Calculated properties

We ran HSE06 on VO (space group Pbcm) and found that its computed least direct gap is 3.50 eV. We ran r2SCAN+rVV10 on Ca5Sb2Te2 (space group No. 64) and found that its net magnetic moment is 0.00 μB/atom. We ran HSE06 on ZrMgN2 (space group No. 166) and found that its volume is 11.4 Å³/atom. When Cu3WO6 (space group Pa-3) is calculated with r2SCAN+U, the volume is 11.8 Å³/atom. Experiment gives Cu3WO6 (Pa-3) a volume of 11.75 Å³/atom (diffraction). We ran HSE06+D3 on GeSbSe (space group No. 52) and found that its volume is 27.8 Å³/atom. We ran isotropic Eliashberg theory in r2SCAN on LiNbB4 (space group P6/mmm) (spin-orbit: if heavy) and found that its superconducting temperature by isotropic Eliashberg theory in r2SCAN, with any correction for spin-orbit coupling is 0.0 K. When ZnLu2S4 (space group No. 186) is calculated with r2SCAN, the density is 5.74 g/cm³, the energy above competing phases is 22 meV/atom and the cohesive energy is 5.05 eV/atom. We ran r2SCAN on Fe3Mg2Si3N8 (space group No. 1) and found that its bulk modulus is 186 GPa. When Fe2Tb4O9 (space group No. 14) is calculated with r2SCAN (remark: 4f moments left out), the largest atomic moment is 3.58 μB, the magnetisation is 0.00 T and the lead of parallel spins over the best other order is -107 meV per magnetic atom. We ran DD-r2SCANH with spin-orbit coupling on CdGa4ON4 (space group R3m) and found that its computed band gap is 2.60 eV. When TiNi5Li2O8 (space group No. 71) is calculated with r2SCAN (remark: the magnetic order is undecided), the largest atomic moment is 1.62 μB, the magnetisation is 0.16 T and the lead of parallel spins over the best other order is -141 meV per magnetic atom. When AlSbTe (space group No. 62) is calculated with rev-vdW-DF2, the density is 4.86 g/cm³ and the energy above competing phases is 19 meV/atom. We ran r2SCAN on SnZrO4 (space group No. 47) (temperature: 300) and found that its lattice thermal conductivity along c at 300 K by the Boltzmann equation in r2SCAN is 30.86 W/(m K). When AlCaLiSb2 (space group No. 156) is calculated with HSE06, the computed band gap is 0.69 eV. When Ce2Ta3Nb3S12 (space group R32) (temperature: 300, mass of: Nb, mass: 50.9) is calculated with Boltzmann equation in r2SCAN, with Nb's mass set to 50.9, the mean width of the phonons, as a share of their frequency, at 300 K by the Boltzmann equation in r2SCAN, with one element's mass changed is 0.40 %, the share of the lattice thermal conductivity that is tunnelling between modes at 300 K by the Boltzmann equation in r2SCAN, with one element's mass changed is 1.09 %, the share of the heat-carrying phonons' scattering that is by four-phonon collisions at 300 K by the Boltzmann equation in r2SCAN, with one element's mass changed is 3.8 % and the free path beyond which half of the heat is carried at 300 K by the Boltzmann equation in r2SCAN, with one element's mass changed is 66.0 nm. When BeGe4O9 (space group No. 11) is calculated with r2SCAN, the formation energy is -1.96 eV/atom.